First-principles data

Crystal; Symmetry; Case; Theory; Remark; Result; lab value
FeAlO2Cl2; -; two-dimensional crystal; DFT-LDA; not the ground state; "density of states within about 0.2 eV of the Fermi level 0.738 states/eV per atom; spin polarisation near the Fermi level -38.68 %; largest spin moment on one atom 2.979 μB"; -
In3NPAs; P3m1, no. 156; -; DFT (PBE); -; density of states within about 0.2 eV of the Fermi level 0.111 states/eV per atom; -
GaAlO3; Pm-3m, no. 221; -; revTPSS; -; density of states within about 0.2 eV of the Fermi level 0.399 states/eV per atom; -
SnSi3; Pmma, no. 51; at the lattice parameters of GeSi3; DFT (r2SCAN); -; density of states within about 0.2 eV of the Fermi level 0.081 states/eV per atom; -
TaMo2; Fmmm, no. 69; -; AM05; -; "density of states within about 0.2 eV of the Fermi level 0.513 states/eV per atom; mean Fermi velocity 7.648 10⁵ m/s"; -
L12-ordered CoNi3; -; -; DFT (PBEsol); -; "density of states within about 0.2 eV of the Fermi level 1.523 states/eV per atom; mean Fermi velocity 2.321 10⁵ m/s; spin polarisation near the Fermi level -79.73 %; shear modulus (Hill average) 110.5 GPa; Young's modulus (Hill average) 285.4 GPa; elastic constant C11 318.7 GPa"; -
CuSn3O4; P4mm, no. 99; (001) biaxial strain, ε = +3%; rev-vdW-DF2; -; "density of states within about 0.2 eV of the Fermi level 0.252 states/eV per atom; energy relative to the unstrained cell 16.12 meV/atom; mean in-plane stress, positive in tension 5.091 GPa"; -
fcc Ir; Fm-3m; at 1.5 GPa; revTPSS; -; "density of states within about 0.2 eV of the Fermi level 0.907 states/eV per atom; mean Fermi velocity 7.925 10⁵ m/s; Drude plasma energy (mean over directions) 10.71 eV; resistivity times mean free path, ρλ (mean over directions) 3.696 10⁻¹⁶ Ω m²"; Ir (Fm-3m): product of resistivity and mean free path = 3.8 10⁻¹⁶ Ω m² (film, 295 K, by Fuchs' model, Fuchs-Sondheimer fit of resistivity against thickness)
L11 CuNi; R-3m, no. 166; -; revTPSS; -; "density of states within about 0.2 eV of the Fermi level 0.840 states/eV per atom; mean Fermi velocity 3.542 10⁵ m/s"; -
RhCu; R-3m, no. 166; at 12 GPa; DFT (PBE); -; "density of states within about 0.2 eV of the Fermi level 1.253 states/eV per atom; mean Fermi velocity 3.648 10⁵ m/s; enthalpy relative to the Cmmm structure -101.2 meV/atom"; -
SrHg; Pm-3m, no. 221; -; DFT (PBEsol); -; "density of states within about 0.2 eV of the Fermi level 0.621 states/eV per atom; mean Fermi velocity 6.390 10⁵ m/s"; -
PtSn4; Ccce; -; DFT (PBE); -; density of states within about 0.2 eV of the Fermi level 0.338 states/eV per atom; -
ScCrC2; P6_3/mmc, no. 194; -; DFT (PBE); -; density of states within about 0.2 eV of the Fermi level 0.457 states/eV per atom; -
Si5C3Ge2; I-4m2; -; DFT (r2SCAN); doubtful: the k-mesh, or the interpolation on it, may be too coarse; density of states within about 0.2 eV of the Fermi level 0.151 states/eV per atom; -
NbCoCu; Imma, no. 74; +1.6% (001) biaxial strain, out-of-plane dimension fixed; DFT (PBEsol); -; "density of states within about 0.2 eV of the Fermi level 1.297 states/eV per atom; spin polarisation near the Fermi level 7.63 %; largest spin moment on one atom 0.330 μB; energy relative to the unstrained cell 9.415 meV/atom; mean in-plane stress, positive in tension 7.173 GPa"; -
InAl2BAs4; P3m1, no. 156; -; DFT (PBEsol); -; density of states within about 0.2 eV of the Fermi level 0.044 states/eV per atom; -